DFT results

crystal, symmetry, case, method, remark, result, expt.
Ba2SrCaSe3S, No. 12, C2/m atomic arrangement with 42% mixed pairs, DFT-HSE06, -, volume 32 A^3/atom, -
La4In2O, No. 139, -, mBEEF, -, calculated band gap E_g 0.0 eV, -
Fe4CoPd2Ni, No. 139, -, DFT (LDA), -, K_0 212 GPa, -
C8O4Te2, Pnnm, -, r2SCAN+D3(BJ), -, wavenumber of the lowest-lying optical phonon at the Brillouin zone centre (negative if imaginary) 20.46 cm^-1, -
CuCdGaS3, No. 8, P1 atomic arrangement with 57% mixed pairs, SevenNet-0 (machine-learned potential), -, volume 21 A^3/atom, -
Pt2Ge2TeSe, No. 4, -, DFT-HSE06, -, calculated minimum vertical band gap 1.095 eV, -
Si2CSn, Ama2, -, mTASK, -, calculated band gap E_g 0.0 eV, -
MgMnCoPt, No. 216, -, DFT-HSE06, -, net magnetic moment μ 1.5 μB/atom, -
Ru4NiRh3Co6, No. 6, -, DFT-r2SCAN, -, density of states within about 0.4 eV of the Fermi energy 1.046 states/eV per atom; spin polarisation of the electronic states near the Fermi level -35.16 %; maximum spin magnetic moment on a single atom 2.153 μB, -
AgZn2GaO4, Fmm2, -, DFT-HSE06, -, calculated band gap E_g 1.6 eV, -
TiVB2, P21/c, -, DFT-PBEsol, -, volume 10 A^3/atom, -
C10H10Cl2HgN6O2, No. 2, at 1.5 GPa, HSE06+D3(BJ), -, volume 10 A^3/atom, "C10H10Cl2HgN6O2 (P-1) at ambient pressure: volume 11.54 Å³/atom (298 K, diffraction)"
C11b Cr2Al, -, +2% uniaxial strain parallel to [100], r2SCAN+rVV10, -, density of states within about 0.2 eV of the Fermi energy 0.789 states/eV per atom; average electron speed at the Fermi level 2.960 10⁵ m/s; strain energy per atom 4.634 meV atom⁻¹; uniaxial normal stress (compression negative) 5.845 GPa, -
SnPt2MoSe8, No. 10, -, rev-vdW-DF2, -, calculated band gap E_g 0.0 eV, -
Al5GaP5As, No. 1, -, DFT-HSE06, -, volume 21 A^3/atom, -
Be3CdHg3S7, R3m, -1% uniaxial strain along [0001], DFT-r2SCAN, -, mean transverse strain ε_trans 0.391 %, -
C4H12As10S8, No. 2, at 2 GPa, rVV10, -, volume 16 A^3/atom, -
yttrium trichloride (YCl3), No. 59, -, DFT-HSE06, -, ρ_calc 2.538 g cm⁻³; mean nearest-neighbor separation 2.655 Å; unit-cell parameter a 3.602 Å; length of lattice vector b 7.250 Å; unit-cell edge length c 9.782 Å; Cl-site bond length averaged over the 10 nearest neighbours 3.545 Å, "YCl3 (monoclinic, C2/m): density 2.61 g/cm³ (298 K, X-ray density)"
YAu3B2, P6/mmm, -, SevenNet-0 (machine-learned potential), -, wavenumber of the lowest-lying optical phonon at the Brillouin zone centre (negative if imaginary) -38.40 cm^-1, -
BaInP, No. 194, -, PET-OMat-S (machine-learned potential), -, elastic stiffness constant C11 31.31 GPa; elastic stiffness constant C12 38.24 GPa; elastic stiffness constant C13 19.16 GPa; elastic stiffness constant C33 61.45 GPa; elastic stiffness constant C44 19.14 GPa, -
Fe4Ni3Pt2, No. 44, -, DFT-PBEsol, -, density of states within about 0.2 eV of the Fermi energy 1.000 states/eV per atom; spin polarisation of the electronic states near the Fermi level -60.46 %; maximum spin magnetic moment on a single atom 2.771 μB, -
epsilon-Bi2O3, Pccn, -3.6% biaxial strain in the (001) plane, CHGNet 0.3.0 (machine-learned potential), doubtful: it relaxed to a cell whose proportions differ from the given one's by over 8%, volume 19 A^3/atom, "unstrained Bi2O3 (Pccn): volume 17.62 Å³/atom (293 K, diffraction)"
MgCuP, No. 129, -, DFT-r2SCAN, -, elastic stiffness constant C13 74.72 GPa; elastic stiffness constant C33 171.1 GPa; elastic stiffness constant C44 65.90 GPa; polycrystalline Poisson's ratio ν (Hill average) 0.287; longitudinal sound velocity v_l (polycrystalline) 6.143 km/s; transverse sound velocity v_t of the polycrystalline aggregate 3.357 km/s, -
MnGa2SbO8, No. 65, at 10 GPa, DFT-PBEsol, -, net magnetic moment μ 0.2 μB/atom, -
Sc3HfCo4, No. 47, under biaxial strain of +1.5% in the (001) plane, BEEF-vdW, -, calculated band gap E_g 0.0 eV, -
Co3Ga, No. 63, ferromagnetic, DFT-HSE06, doubtful: the cell isn't fully relaxed, volume 12 A^3/atom, -
NbCoNi2Al4, No. 123, -, DFT-r2SCAN, -, net magnetic moment μ 0.2 μB/atom, -
YAgSn, P63mc, "+3.6% biaxial strain in the (0001) plane, other dimensions held", DFT-PBEsol, -, calculated band gap E_g 0.0 eV, -
C10H4Cl2N2S, No. 2, at 6 GPa, rVV10, -, calculated minimum vertical band gap 1.004 eV, -
Ga2B2N3P, No. 156, -, r2SCAN+rVV10, -, ρ_calc 3.976 g cm⁻³; mean nearest-neighbor separation 1.823 Å; unit-cell parameter a 2.584 Å; unit-cell edge length c 16.91 Å; P-site bond length averaged over the 3 nearest neighbours 1.724 Å, -
C4Si, R3m, +1.2% uniaxial strain along [0001], MEAM (force field), -, strain energy per atom 1.920 meV atom⁻¹; uniaxial normal stress (compression negative) 7.475 GPa, -
Mg2LaNi9, No. 166, -, MACE-MPA-0 (machine-learned potential), -, volume 14 A^3/atom, -